Calculated properties

| Compound | Symmetry | Case | Theory | Remark | Total magnetic moment per atom [Bohr magnetons per atom] | experiment |
|---|---|---|---|---|---|---|
| VFeNi4 | Cmmm, #65 | - | MGGAC | doubtful | 0.0 | - |
| NiFe | Pm-3m, #221 | - | PBEsol | - | 1.7 | Fe0.5Ni0.5 (alloy, Fm-3m): saturation moment per atom = 1.56 μB (single crystal, 300 K, disordered, volume magnetization) |
| CoIn2TiO6 | R3, #146 | - | r²SCAN | - | 0.3 | - |
| Mo3Co4Sn2 | P-3m1, #164 | +2.25% shear, axes [1-100] and [0001] | SCAN+rVV10 | - | 0.8 | - |
| Hf3FeIr2 | P4/mmm, #123 | - | SOGGA | doubtful | 0.1 | - |
| Fe6GaGe | P4/mmm | +1.5% biaxial strain in the (001) plane | PBEsol | - | 1.7 | - |
| SrMnSb2 | P4/nmm, #129 | +0.75% equibiaxial strain in (001) | HISS | - | 0.0 | - |
| PbOsF6 | R-3m, #166 | - | LDA | - | 0.2 | - |
| VMnGaC | P63mc | - | r2SCAN+rVV10 | - | 0.7 | - |
| C7H7Cl2CuN7 | P-1 | - | DD-r2SCANH | - | 0.0 | - |
| FeRh4AgGa2 | P4/mmm, #123 | - | r²SCAN | - | 0.6 | - |
| Fe4Pt4Ni | I4/mmm, #139 | 4 GPa | r²SCAN | - | 1.6 | - |
| BaSrCo4O8 | P-3, #147 | uniaxial strain ε = -3% along [0001] | PBEsol | - | 0.0 | - |
| PdNi5 | C2/m, #12 | lattice parameters set to FeNi5 values | r²SCAN | - | 0.6 | - |
| Ti3VO8 | C222, #21 | (100) in-plane biaxial strain of -2.25%, no out-of-plane cell relaxation | PBEsol | - | 0.1 | - |
| Ni3Pt2Ag | Cm, #8 | - | GAM | - | 0.5 | - |
| cerium monosilicide | Pnma, #62 | uniaxial strain ε = +0.8% along [010] | PBEsol | - | 0.3 | unstrained CeSi (orthorhombic FeB-type, Pnma): saturation moment per atom = 0.875 μB (single crystal) |
| MnAl2TiO6 | R3 | -0.5% biaxial strain in the (0001) plane | r2SCAN+rVV10 | not the ground state | 0.5 | - |
| MnIrCoSn | F-43m, #216 | - | r²SCAN | - | 1.3 | - |
| Ca2CrSbO6 | C2/m, #12 | ↑↑ spin arrangement | TM | - | 0.3 | Ca2CrSbO6 (P21/c): saturation moment per atom = 0.235 μB (polycrystal, 2 K, magnetization) |
| Hf2CrMn | Fm-3m, #225 | - | WC | - | 0.6 | - |
| PuSn | Fm-3m, #225 | - | LDA (VWN) | not the ground state | 2.6 | - |
| PtNi6Cu | P4/mmm, #123 | - | PBEsol | - | 0.5 | - |
| VSnS2Se2 | P-3m1 | - | r2SCAN-L | - | 0.2 | - |